Simulation summary

Within DFT (LDA), a neutral Al-on-As antisite defect (site 1 of 8) in monoclinic ordered Ga₀.₂₅Al₀.₇₅As (Cm) (relative to the pure elements, supercell of 32 atoms) (remark: doubtful: it includes the strain energy of another functional's geometry) is found to have an energy of formation of 3.3 eV.
the (1 1 0) orthorhombic B₂NP surface (Pmc2₁) (12.5-Å-thick slab) was studied in PET-OMAD-S (machine-learned potential), where its surface energy equals 0.6 J/m2.
the (1 0 0) tetragonal Zn₃Pd surface (I4/mmm) (3.7-Å-thick slab) was studied in DFT-r2SCAN, where its surface energy equals 1.4 J/m2.
the (1 0 0) tetragonal GaCuSr₂O₃S surface (P4/nmm) (3.8-Å-thick slab) was studied in DFT-r2SCAN, where its average nearest-neighbor distance equals 2.107 Å, its slab thickness between the outermost nuclei equals 4.865 Å and its separation of the closest pair of atoms equals 1.836 Å.
Within DFT-PBEsol, Zn3CuO4 (Pm-3m) is found to have an average volume per atom of 10 Å^3/atom.
cubic Bi₃Cu₄In₄Sb (P4̄3m) was studied in DFT-PBEsol, where its ΔE_f equals 0.1 eV atom⁻¹.
tetragonal VO₂ (I4/m) was studied in DFT-PBEsol, where its average volume per atom equals 12 Å^3/atom. As measured, VO2 (P21/c) has a volume of 9.84 Å³/atom (diffraction).
Within HISS+SOC, a two-dimensional structure of monoclinic TlGeF₂Br (P2₁/m) (number of layers: 2) (remark: doubtful: the cell may not be fully relaxed) is found to have a calculated lowest direct bandgap of 3.663 eV.
the (101̄0) rhombohedral Sc₂S₃ surface (R3̄c) (3.7-Å-thick slab) was studied in r2SCAN+rVV10, where its electron affinity (EA) equals 3.9 eV.
the (101̄0) hexagonal Al₆Sc₂Y surface (P6/mmm) (6.7-Å-thick slab) was studied in HSE12s (remark: doubtful: it includes the strain energy of another functional's geometry), where its surface energy equals 1.3 J/m2.
Within DFT-PBEsol, a neutral Si-on-Mo antisite defect in orthorhombic MoTi₄Si₃ (Cmmm) (supercell of 32 atoms) is found to have a density of states within about 0.4 eV of the Fermi energy of 0.770 states/eV per atom.
Within DFT-PBEsol, a Rh-on-Cu substitution (next to 8 Cu) in D03 AlCu₃ (substitution level 1/24) (remark: doubtful) is found to have a substitutional energy of -0.6 eV.
An Al-on-Nb substitution in lithium niobite (NbLiO₂) (substitution level 1/8) was studied in DFT-r2SCAN, where its lattice parameter a equals 2.896 Å, its c-axis lattice parameter equals 10.36 Å, its average of the 6 shortest interatomic distances from the doping site equals 2.018 Å and its change in average atomic volume equals -1.200 %.
Within r2SCAN+SOC, the (0 0 1) orthorhombic GaLa₂Te surface (Cmcm) (17.4-Å-thick slab) is found to have a work function φ of 2.8 eV.
trigonal IrMgP (P31m) was studied in DFT-PBEsol, where its density of states within about 0.4 eV of the Fermi energy equals 0.265 states/eV per atom.
Within DFT-PBEsol, K substituting for Sr in SrHfO3 (Pnma) (1 in 8) (remark: doubtful: the moment doesn't fit the electron count, so bands are partly filled on this k-mesh) is found to have a total spin moment per cell of 0.650 Bohr magnetons and a maximum site-projected spin moment of 0.050 Bohr magnetons.